PBE+U predicts that Eu7F12ClBr (No. 174) has a magnetization M of 2.33 μB/atom.

DFT (PBE) predicts that ordered MgSn0.5Si0.5O3 (No. 146) (-1.5% biaxial strain parallel to (0001)) has a min. optical phonon freq. at Γ (imag. as negative) of 193.8 cm^-1, a mean clamped-ion dielectric constant of 3.525, a n_avg (long-wavelength limit, mean over directions) of 1.877 and an extraordinary minus ordinary refractive index of -0.096.

DFT (PBEsol) gives Nb2WCrN4 (No. 38) (-2% biaxial strain parallel to (001)) a lattice constant a of 2.812 angstrom, a b-axis length of 5.481 angstrom, a unit-cell parameter c of 10.00 angstrom, a ρ of 10.29 g/cc, an average nearest-neighbour interatomic distance of 2.125 angstrom and a shortest center-to-vertex distance in the N coordination polyhedron of 2.111 angstrom.

DFT (PBEsol) gives ordered CaZr0.5Ti0.5O3 (No. 123) (keeping the Pb2ZrTiO6 lattice) an average nearest-neighbour interatomic distance of 2.150 angstrom and a mean distance between the calcium site and the 12 closest atoms of 2.852 angstrom.

LAK gives LiAlZr2O6 (No. 25) a calculated direct gap E_g,dir of 2.978 eV.

RPBE predicts that cubic BAs (F-43m) (-1.6% biaxial strain in the (001) plane) has a min. optical phonon freq. at Γ (imag. as negative) of 683.2 cm^-1.

PBE+D3(BJ) predicts that ordered GaTe0.5Se0.5 (No. 164) has an enthalpy of formation of -0.41 eV/atom.

PBE0 gives B6N5P (No. 187) (under an applied pressure of 2 GPa) a calculated bandgap of 0.91 eV.

DFT (PBE) gives Zr5SiN8 (I-4) an effective mass of electrons of 1.88 m_e.

PET-OMat-S (machine-learned potential) predicts that SnGe6Pb (No. 156) has a C44 of 10.99 GPa, a Poisson's ratio ν_H in the Hill approximation of 0.341, a longitudinal wave speed c_L in a polycrystal of 3.407 km/s, a S-wave velocity of the polycrystalline material of 1.675 km/s and a Debye temperature Θ_D from the average sound velocity of 185.8 K.

DFT-LDA gives LaLiGa3 (No. 119) a ρ of 6.284 g/cc, an average nearest-neighbour interatomic distance of 2.643 angstrom, a lattice constant a of 4.207 angstrom, a unit-cell parameter c of 10.60 angstrom and a mean distance between the lithium site and the 4 closest atoms of 2.538 angstrom.

DFT (PBE) gives RbAgI2 (No. 164) (remark: without LO-TO splitting) a top zone-centre optical mode of 89 cm^-1.

DFT-LDA gives WVSSe3 (No. 156) a magnetization M of 0.09 μB/atom.

DFT (PBEsol) predicts that palladium silicide (No. 189) (uniaxial strain ε = -1.2% along [1-100]) has a DOS within ~0.2 eV of E_F of 0.207 states/eV per atom, an E_strained − E_unstrained of 0.711 meV atom⁻¹ and a uniaxial normal stress (compression negative) of -1.249 GPa.

MACE-MPA-0+D3(BJ) (machine-learned potential) predicts that bismuth niobate (No. 65) (under an applied pressure of 8 GPa) has a volume per atom of 13.8 A^3/atom. Experiment gives BiNbO4 (P-1) at ambient pressure a volume of 13.55 Å³/atom (diffraction).

MACE-MPA-0 (machine-learned potential) predicts that BiPd (No. 166) has an enthalpy of formation of -0.16 eV/atom.

MACE-MPA-0 (machine-learned potential) gives CrTiZrN3 (No. 156) an isotropic shear modulus μ (Hill approximation) of 115.8 GPa, a Hill-averaged Young's modulus of 299.5 GPa, a C11 of 389.9 GPa, a C12 of 161.3 GPa, a C13 of 173.0 GPa and a C33 of 383.9 GPa.

SevenNet-0 (machine-learned potential) gives TiSnSi2O8 (No. 47) a bulk elastic modulus of 224 GPa.

DFT (PBE) gives SrPbTi2O6 (No. 123) (remark: doubtful) an effective mass of electrons of 0.65 m_e.

TPSS predicts that an isolated sheet of BiSbTe3 (ε_yy = +1.5%, other strain components zero, y in-plane and ⊥ shortest lattice vector) has an ionization potential of 5.20 eV.

DFT (PBEsol) predicts that Sn2Si7C (No. 1) (remark: doubtful: it relaxed to a cell whose proportions differ from the given one's by over 8%) has a min. optical phonon freq. at Γ (imag. as negative) of 58.28 cm^-1.

DFT (PBE) gives ordered AlP0.75Sb0.25 (No. 160) (uniaxially strained by +2% along [0001], zero transverse strain) (remark: doubtful: the gap is so narrow that the bands may be crossed or inverted) a calculated bandgap of 0.11 eV.

DFT (PBEsol) gives cassiterite (tin dioxide) (-1% biaxial strain parallel to (001)) a lattice constant a of 4.725 angstrom, a unit-cell parameter c of 3.240 angstrom, a ρ of 6.917 g/cc, an average nearest-neighbour interatomic distance of 2.048 angstrom, a shortest center-to-vertex distance in the O coordination polyhedron of 2.048 angstrom and a longest O bond length in the first coordination shell of 2.073 angstrom. When unstrained SnO2 (cassiterite, P42/mnm) is measured, the density is 7 g/cm³ (synthetic). When unstrained SnO2 (rutile, P42/mnm) is measured, a = 4.737, c = 3.186 Å (low temperature).

GFN1-xTB (tight binding) gives anatase (titanium dioxide) (-3% biaxial strain parallel to (100), zero out-of-plane strain) (remark: without LO-TO splitting) a top zone-centre optical mode of 625 cm^-1. In experiments on unstrained TiO2 (anatase, I41/amd), the highest zone-centre phonon is 639 cm⁻¹ (powder, Raman).

DFT (PBEsol) gives ordered InAl0.5Ga0.5O3 (No. 8) a lattice constant a of 12.91 angstrom, a b-axis length of 3.197 angstrom, a unit-cell parameter c of 5.960 angstrom, a ρ of 5.818 g/cc, an average nearest-neighbour interatomic distance of 1.873 angstrom and a ∠(a, c) of the conventional cell of 101.5 degrees.

WC gives Co7GeSi (No. 156) a magnetization M of 0.97 μB/atom.

PET-OMat-S (machine-learned potential) predicts that Ti2SiN (No. 166) (+1.5% biaxial strain parallel to (11-20)) has an E_strained − E_unstrained of 4.302 meV atom⁻¹ and a mean in-plane normal stress in the tension-positive convention of 3.648 GPa.

HSE06 hybrid DFT predicts that GaAlN2 (Pmn21) has a calculated direct gap E_g,dir of 4.211 eV.

DFT (PBE) gives GaAl2As3 (No. 119) (-2% biaxial strain parallel to (001)) a lattice constant a of 3.981 angstrom, a unit-cell parameter c of 17.48 angstrom, a ρ of 4.177 g/cc, an average nearest-neighbour interatomic distance of 2.465 angstrom, a shortest center-to-vertex distance in the Al coordination polyhedron of 2.463 angstrom and a longest Al bond length in the first coordination shell of 2.466 angstrom.

r2SCAN+D3(BJ)-ATM predicts that ordered Hf0.5Zr0.5GeO4 (No. 8) has a hole conductivity effective mass (directional harmonic mean) of 2.850 m_e.

r2SCAN+D4 predicts that actinium chloride (No. 176) (keeping the AcBr3 lattice) has a hole conductivity effective mass (directional harmonic mean) of 1.829 m_e.

HSE03 gives ordered CuIn0.5Al0.5O2 (No. 164) (+0.8% biaxial strain parallel to (0001)) a calculated direct gap E_g,dir of 3.067 eV.